kesterite Cu2ZnGeS4 (space group I-4) | DFT (r2SCAN) (remark: without LO-TO splitting) | highest-frequency Γ mode without LO–TO splitting: 367 cm⁻¹
lithium vanadium fluoride LiVF6 (space group C2/m), -1.2% axial strain in the [001] direction | DFT (r2SCAN) (remark: without LO-TO splitting) | highest-frequency Γ mode without LO–TO splitting: 689 cm⁻¹
lanthanum nickel tin germanide LaNiSn2Ge (space group I4mm) | DFT-PBEsol (remark: without LO-TO splitting) | highest-frequency Γ mode without LO–TO splitting: 265 cm⁻¹
Sc-Ir-Ni compound Sc2IrNi3 (space group R-3m) | DFT-PBEsol (remark: without LO-TO splitting) | highest-frequency Γ mode without LO–TO splitting: 337 cm⁻¹
cubic calcium hexafluorozirconate (space group Fm-3m), biaxial ε_∥ = +2.4%, (001) plane | DFT-PBEsol (remark: without LO-TO splitting) | highest-frequency Γ mode without LO–TO splitting: 597 cm⁻¹; vs observed: unstrained CaZrF6 (Fm-3m): highest zone-centre phonon = 637 cm⁻¹ (powder, 295 K, micro-Raman)
rubidium manganese bromide Rb2MnBr4 (space group I4/mmm) | DFT (r2SCAN) (remark: not the ground state; without LO-TO splitting) | highest-frequency Γ mode without LO–TO splitting: 162 cm⁻¹
HgCd3Se3Te (space group P3m1), constrained to the HgZn3Se3Te lattice | hybrid DFT (HSE06) (remark: without LO-TO splitting) | highest-frequency Γ mode without LO–TO splitting: 234 cm⁻¹
Ba2PbGeO6 (space group P21) | DFT-PBEsol (remark: without LO-TO splitting) | highest-frequency Γ mode without LO–TO splitting: 758 cm⁻¹
GaSiO3 (space group P-31m), shear strain of +0.75% between the [0001] and [11-20] directions | DFT-PBEsol (remark: without LO-TO splitting) | highest-frequency Γ mode without LO–TO splitting: 798 cm⁻¹
Mg-Zr-Ir-In compound MgZrIrIn (space group F-43m) | DFT (LDA) (remark: without LO-TO splitting) | highest-frequency Γ mode without LO–TO splitting: 297 cm⁻¹
Ti-W compound Ti2W (space group I4/mmm), +3% biaxial strain in (001), no Poisson relaxation | HISS (remark: without LO-TO splitting) | highest-frequency Γ mode without LO–TO splitting: 312 cm⁻¹
BaMg2Bi2 (space group I4/mmm) | DFT-PBEsol (remark: without LO-TO splitting) | highest-frequency Γ mode without LO–TO splitting: 238 cm⁻¹